Simulation summary

compound, symmetry, case, theory, atomic volume [A^3/atom], measured
antifluorite dipotassium telluride, -, at 1.5 GPa, DFT-LDA, 38, K2Te (Fm-3m) at ambient pressure: volume = 46.50 Å³/atom (diffraction)
hexagonal Na3P, P63/mmc, -, PBE+D3, 22, "volume = 23.32 Å³/atom (165 K, diffraction)"
CdBeSSe, "P3m1, trigonal", ε_biax = -2.25% in the (0001) plane, GGA-PBEsol, 20, -
Nb, Im-3m, -, GFN1-xTB (tight binding), 19, volume = 18.07 Å³/atom (diffraction)
ordered Mg₀.₅Zn₀.₅O, "P4/mmm, tetragonal", -, PET-OMAD-S (machine-learned potential), 10, -
HgMg₂SSe₂, "I-4m2, tetragonal", -, PET-OMat-S (machine-learned potential), 27, -
fcc platinum, -, ε_biax = +3% in the (001) plane, EAM (force field), 15, unstrained Pt (Fm-3m): volume = 15.09 Å³/atom (diffraction)
antifluorite Na2Se, Fm-3m, -, SevenNet-0 (machine-learned potential), 27, volume = 26.31 Å³/atom (diffraction)